DFT results

Q: What does PBEsol give for Na₃As (space group Fm3̄m, cubic) (-1% uniaxial strain along [110])?
A: The cell volume per atom is 22.0 Å^3/atom.
Experimentally, unstrained Na3As (P63/mmc) has a volume of 25.17 Å³/atom (diffraction).

Q: What does vdW-DF-cx give for a sheet of Zn₂FeO₆?
A: The theoretical band-gap energy is 0.00 eV.

Task: estimate the LDA result for Hf₅NbN₆ (space group C2/m, monoclinic).
Answer: N(E) within ~0.4 eV of EF 0.284 states/eV per atom

Q: What does PBEsol give for Cd2SSe (space group P-4m2)?
A: The incompressibility is 57 GPa.